Simulation summary

compound; symmetry; case; measured; theory; remark; result
KNbCl6; F-43m; +2.4% biaxial strain in the (001) plane, other dimensions held; -; DFT-LDA; -; computed min. direct gap 1.825 eV
Sc₆TiTe₂; P6̄2m; -; -; MACE-MPA-0 (machine-learned potential); without LO-TO splitting; highest-frequency Γ mode without LO–TO splitting 185 1/cm
thortveitite-type In₂Ge₂O₇; -; +1% uniaxial strain parallel to [001]; unstrained In2Ge2O7 (C2/m): band gap = 4.43 eV; r2SCAN+rVV10; -; computed min. direct gap 2.752 eV
CdZnS2; P3m1; +4.5% biaxial strain in the (0001) plane; -; Stillinger-Weber (force field); -; V/N 23.4 Å^3/atom
Pb₂SbNbTe₆; P3̄m1; same cell size and shape as Ba₂SbNbTe₆; -; DFT (PBEsol); -; "average nearest-neighbour interatomic distance 2.899 angstrom; average nearest-neighbor distance at the 12-coordinate Pb site 3.819 angstrom"
FeSi-type RuSi; P2₁3; -; -; DFT-LDA; -; V/N 12.8 Å^3/atom
Ge; Ia-3; -; -; DFT (PBE); doubtful: it includes the strain energy of another functional's geometry; total energy with respect to the Cmcm structure 52.78 meV/atom
PbI₂; -; sheet; -; DFT (PBEsol); -; "directionally averaged hole effective mass (harmonic mean) 1.135 m0; mean 2D Young's modulus 13.55 N/m"
Pb2HfTiO6; P4mm; -; -; DFT (PBEsol); -; V/N 13.3 Å^3/atom
SnPt3S2Se6; -; sheet, +1.6% uniaxial strain along a shortest lattice vector, other dimensions held; -; RPBE; -; electron affinity (EA) 4.36 eV
GeSiO₄; P4̄2₁m; -; -; DFT (PBEsol); -; CBM effective mass 0.35 m0
Ta₂NbWAl₁₂; Pmmm; -; -; PET-MAD-S 1.6 (machine-learned potential); -; "isotropic shear modulus μ (Hill approximation) 100.1 GPa; aggregate Young's modulus Y (VRH) 240.0 GPa"
Mg₂Cd₂SeTe₃; Amm2; uniaxial strain ∥ [001]: +2%, transverse dimensions constant; -; HSE06 hybrid DFT; -; computed min. direct gap 1.864 eV
In₂GaAl₃P₆; P4̄m2; -2% biaxial strain parallel to (110); -; optB88-vdW; doubtful; CBM effective mass 0.31 m0
YAlO₃; R3̄c; -; -; LAK; -; directionally averaged hole effective mass (harmonic mean) 0.985 m0
α-Ga2O3; R-3c; at 1.5 GPa; Ga2O3 (α (corundum), R-3c) at ambient pressure: smallest direct gap = 5.3 eV; HSE06@PBE; -; computed min. direct gap 4.314 eV
CaPbS2; R-3m; -; -; DFT (PBEsol); -; "unit cell dimension a 4.069 angstrom; length of lattice vector c 20.22 angstrom; ρ 5.348 g/cm^3; average nearest-neighbour interatomic distance 2.861 angstrom"
Mg4HfTiO8; P2221; -; -; SevenNet-0 (machine-learned potential); without LO-TO splitting; highest-frequency Γ mode without LO–TO splitting 683 1/cm
zinc blende CdTe; F4̄3m; -; band gap = 1.44 eV; HSE03; -; computed bandgap energy 1.36 eV
CrSb₂; Pnnm; -; ordered moment = 1.9 μB (orthorhombic marcasite, for Cr, neutron diffraction); DFT-LDA; not the ground state; "electronic density of states near the Fermi level (within about 0.2 eV) 0.585 states/eV per atom; spin polarisation near the Fermi level -91.37 %; maximum spin magnetic moment on a single atom 2.133 μB"
Na₃LiCl₄; P4̄3m; -; -; DFT (PBE); -; "isotropic shear modulus μ (Hill approximation) 4.11 GPa; aggregate Young's modulus Y (VRH) 11.47 GPa; stiffness matrix element C11 21.21 GPa; stiffness matrix element C12 17.13 GPa; stiffness matrix element C44 6.53 GPa"
HfSi₃C₂Ge₂; Cmm2; -; -; AM05; -; electronic density of states near the Fermi level (within about 0.2 eV) 0.253 states/eV per atom
GeSi₃O₈; Cmmm; -2.25% uniaxial strain parallel to [010]; -; DFT (PBE); -; "directionally averaged hole effective mass (harmonic mean) 1.248 m0; strain energy 7.106 meV/atom; uniaxial normal stress (compression negative) -11.82 GPa"
cubic Laves phase HfZn₂; -; shear strain of +4.5% between the [001] and [110] directions; -; DFT (PBEsol); -; "electronic density of states near the Fermi level (within about 0.2 eV) 1.103 states/eV per atom; strain energy 6.419 meV/atom; shear stress τ 2.975 GPa"